monoclinic Cu<sub>2</sub>NiW (space group Pm) by DFT-r2SCAN => density 12.42 g/cm³, energy above competing phases 53 meV/atom, states at Fermi level 0.44 per eV per atom
Ta3V (space group Pm) by DFT-r2SCAN => calculated band gap 0.00 eV
orthorhombic GaNiO<sub>3</sub> (space group Pna2<sub>1</sub>) by r2SCAN+U => formation energy -1.51 eV/atom
trigonal CuNi<sub>2</sub>(01-12) surface (space group P-3m1) by DFT-r2SCAN => work function 4.55 eV
YMnC2 (space group Amm2, no. 38) by DFT-r2SCAN => largest atomic moment 2.52 μB, magnetisation 0.57 T, size of the spin polarisation at Fermi level 23 %, lead of parallel spins over the best other order 25 meV per magnetic atom
Ni3Pb2S2 (space group R-3m) by derived from a Pourbaix diagram (r2SCAN, with tabulated energies of ions and oxides) => largest driving force per Ni atom to decompose in water at pH 14 from −0.2 to 0.2 V 0.23 eV
orthorhombic ordered CdTe<sub>0.5</sub>Se<sub>0.5</sub> (space group Pna2<sub>1</sub>) by r2SCAN+rVV10 => net magnetic moment 0.00 μB/atom
cubic Ru<sub>3</sub>Ta(221) surface (space group Pm-3m) by DFT-r2SCAN => surface energy 2.78 J/m2